Simulation summary

ordered Cd0.5Mg0.5S0.5Te0.5 (space group P3m1, trigonal) by PBEsol -> volume 28.5 Å^3/atom
Mg6SeS5 (space group P31m) by PET-MAD-S 1.6 (machine-learned potential) -> volume 23.3 Å^3/atom
tetragonal SrHfO3 (space group I4/mcm, tetragonal) by PBEsol -> volume 13.4 Å^3/atom
PtPdSi2 (space group Pmn2_1, orthorhombic) by PET-OMAD-S (machine-learned potential) -> volume 14.7 Å^3/atom
BaAl2Si2 (space group Pnma) by MACE-MPA-0 (machine-learned potential) -> volume 23.5 Å^3/atom; vs observed: volume 23.12 Å³/atom (10 K, diffraction)
In3PAsSb (space group Imm2, orthorhombic) by PBEsol -> volume 29.3 Å^3/atom
In4Ga2As3P3 (space group P1, triclinic) by r2SCAN -> volume 25.1 Å^3/atom
cubic AlP by r2SCAN -> volume 20.6 Å^3/atom
FeB-type TiB by PET-OMat-S (machine-learned potential) -> volume 10.7 Å^3/atom; vs observed: volume 10.67 Å³/atom (diffraction)
VTaC2 (space group P4/mmm) by PBE -> volume 10.3 Å^3/atom
Pb3SiSn4 (space group Cm, monoclinic) by vdW-DF-C09 -> volume 35.9 Å^3/atom
YMn6SnSi3Ge2 (space group P-6m2) by PBE -> volume 14.5 Å^3/atom
ordered BeI0.5Br1.5 (space group Cm, monoclinic) by PBE+D3(BJ) -> volume 28.6 Å^3/atom
Al4PAsSb2 (space group R3m) by PBE -> volume 26.1 Å^3/atom
ordered Hf0.5Ti0.5GeSi (space group F222, orthorhombic) by PBEsol -> volume 15.6 Å^3/atom
Na4H3F (space group P4/mmm) by MACE-MPA-0 (machine-learned potential) -> volume 13.7 Å^3/atom
ordered Sn0.25Si0.25Ge0.5 (space group P-4m2, tetragonal) by PBEsol -> volume 25.5 Å^3/atom
AgLiS (space group F-43m) by LAK -> volume 18.9 Å^3/atom
Al2GaB3N3P3 (space group P31m, trigonal) by PBE -> volume 11.8 Å^3/atom
TaMo3CN3 (space group P3m1, trigonal) by PET-OMat-S (machine-learned potential) -> volume 10.4 Å^3/atom
cubic Ca2Si by r2SCAN -> volume 30.7 Å^3/atom
ThBiSe (space group P4/nmm) by PBEsol -> volume 27.2 Å^3/atom
ordered W0.5Mo0.5Se2 (space group Pmmn, orthorhombic) by rev-vdW-DF2 -> volume 20.6 Å^3/atom
Sr2ZrTiO6 (space group P4/mmm) by rigid-ion Morse (force field) -> volume 13.2 Å^3/atom